Calculations on PtPd2NiSiGe3 [Pm] with LAK (remark: doubtful: it includes the strain energy of another functional's geometry) yield a ΔH_mix relative to PtPd₂NiGe₄ (Pm) and PtPd₂NiSi₄ (Pm) of 5.211 meV per atom. Calculations on monoclinic KO₃Cl(010) (thickness t = 11.2 Å) with optB86b-vdW yield a calculated minimum direct energy gap of 5.244 eV. When bulk KO3Cl (P21/m) is measured, the band gap is 8.0 eV (reflection and photoemission yield spectra). With HSEsol, we obtain for Cd₂Hg₃Se₂Te₃(010) [Cm] (thickness t = 9.2 Å) an IP of 5.77 eV. With GGA-PBEsol, we obtain for PtPdSi₂(010) [Pmc2₁] (thickness t = 12.2 Å) an electronic density of states near the Fermi level (within about 0.2 eV) of 0.447 states/eV per atom. With PET-MAD-S 1.6 (machine-learned potential), we obtain for AgAl(11-20) [R-3m] (thickness t = 7.3 Å) a surface energy σ of 1.06 J/m2. With DFT-LDA, we obtain for BiSb₃S₃Te₃ [Cm] an atomic volume of 27.2 Å^3/atom. With GGA-PBEsol, we obtain for a substitutional antimony impurity at the tellurium site (next to 1 Mg and 3 Zn) in MgZn₃Te₄ [Amm2] (-0.75% equibiaxial strain parallel to (001), Sb doping level 25%) an a of 4.314 Å, a b-axis lattice constant of 8.652 Å, a lattice constant c of 12.48 Å, a doped-site bond distance d_avg, averaged over the 4 nearest neighbours of 2.651 Å and a lattice volume change on a per-atom basis of 0.116 %. Calculations on FeCoNi [I4mm] with MEAM (force field) yield a C44 of 84.82 GPa. Calculations on a neutral lead monovacancy in PbGe [F-43m] (32-atom supercell, Pb-rich conditions) with GGA-PBE (remark: doubtful) yield a formation enthalpy of 1.80 eV. Calculations on a substitutional niobium impurity at the tantalum site (3-fold site) in TaVH [Cm] (25% Nb-doped) with WC yield an electronic density of states near the Fermi level (within about 0.4 eV) of 0.619 states/eV per atom. Calculations on zincblende gallium arsenide(110) (thickness t = 18.3 Å) with HSE06@PBE yield a calculated bandgap energy of 1.24 eV. Experiment gives bulk GaAs (sphalerite, F-43m) a band gap of 1.43 eV (at Γ). Calculations on Cd₂SeTe(11-20) [R3m] (thickness t = 8.9 Å) with MACE-MPA-0 (machine-learned potential) yield a surface energy σ of 0.18 J/m2. Calculations on KNbS₂(11-20) [P6₃/mmc] (thickness t = 8.5 Å) with GGA-PBEsol yield a work function Φ of 2.73 eV. With GGA-PBE, we obtain for W₃Ge₂Si₄ [Fmm2] an electronic density of states near the Fermi level (within about 0.4 eV) of 0.187 states/eV per atom. With MACE-MPA-0 (machine-learned potential), we obtain for the neutral indium self-interstitial in ScInN₂ [P-6m2] (vs. pure elements, 32 atoms/cell) a formation enthalpy of 5.60 eV. With GGA-PBEsol, we obtain for hexagonal diamond silicon(0001) [P6₃/mmc] (9.5-Å-thick slab passivated with hydrogen) a CBM depth below vacuum of 3.82 eV. With GGA-PBEsol, we obtain for CoCu(11-20) [P-6m2] (thickness t = 6.1 Å) a work function Φ of 4.59 eV. Calculations on rutile tin dioxide(100) [P4₂/mnm] (thickness t = 9.5 Å) with GGA-PBEsol yield a CBM depth below vacuum of 6.44 eV. Measurements on SnO2 (P42/mnm) find an electron affinity of 5 eV. Calculations on W₃MoSi₈ [Cmmm] with GGA-PBE yield a lowest zone-center optical phonon frequency (negative if imaginary) of 115.9 1/cm. With DFT-LDA, we obtain for cesium chloride(110) [Pm-3m] (thickness t = 8.4 Å) a nearest-neighbor distance averaged over all atoms of 3.413 Å, a slab thickness between the outermost nuclei of 5.555 Å and a minimum distance between any two atoms of 3.410 Å. With GGA-PBEsol, we obtain for a neutral aluminum monovacancy (next to 6 Al and 4 Pt) in Pt₂CuAl₆ [P-3m1] (vs. pure elements, 36 atoms/cell) (remark: doubtful) a formation enthalpy of 2.62 eV. With r²SCAN, we obtain for the (10-10) surface of lonsdaleite (C) [P63/mmc] (4.4 Å film, hydrogen-capped) (remark: doubtful: it includes the strain energy of another functional's geometry) an E_surf with the bulk solid and H₂ molecules as reference states of -0.664 J/m2. With PBE+SOC, we obtain for a film, in (0001) orientation, of zirconium (approx. thickness 8 Å, Ta instead of the outermost Zr) a work function Φ of 4.32 eV. Calculations on the (11-20) surface of Pb3Si5 [R3m] (6.4 Å film) with GGA-PBE yield a calculated bandgap energy of 0.00 eV. Calculations on SiGeO₄ [P2₁/c] with MACE-MPA-0+D3(BJ) (machine-learned potential) yield an atomic volume of 8.1 Å^3/atom. Calculations on the neutral molybdenum self-interstitial in TiMoS₂Se₂ [P3m1] (24-atom simulation cell) with r²SCAN+rVV10 yield a maximum change in position of a host atom of 2.979 Å. Calculations on an atomically thin sheet of W₂MoS₆ [Cm] (layer number N = 1) with PBE+D3(BJ) yield an energy of cleavage of 0.54 J/m2. With rev-vdW-DF2, we obtain for a sheet of Sn2CuO3 [P4/nmm] (2 layers) a nearest-neighbor distance averaged over all atoms of 2.151 Å, a separation of the outermost nuclei along the surface normal of 25.08 Å and an average layer-to-layer distance of 13.80 Å. Calculations on CoAl₂(001) [I4/mmm] (thickness t = 16.6 Å) with GGA-PBE yield an electronic density of states near the Fermi level (within about 0.2 eV) of 0.695 states/eV per atom. With GGA-PBEsol, we obtain for Ge₄S₃Se₅(100) [C2] (thickness t = 15.3 Å) (remark: doubtful: it includes the strain energy of another functional's geometry) a surface energy σ of 0.33 J/m2. Calculations on the (100) surface of TlInBi2 [Pmma] (9.7 Å film) with r²SCAN (remark: doubtful: it includes the strain energy of another functional's geometry) yield a surface energy σ of 0.23 J/m2. With PW91, we obtain for nickel monoaluminide(001) [Pmmn] (thickness t = 15.3 Å) a work function Φ of 3.92 eV. In the lab, NiAl (Pm-3m) shows a work function of 4.8 eV (single crystal, (110) face).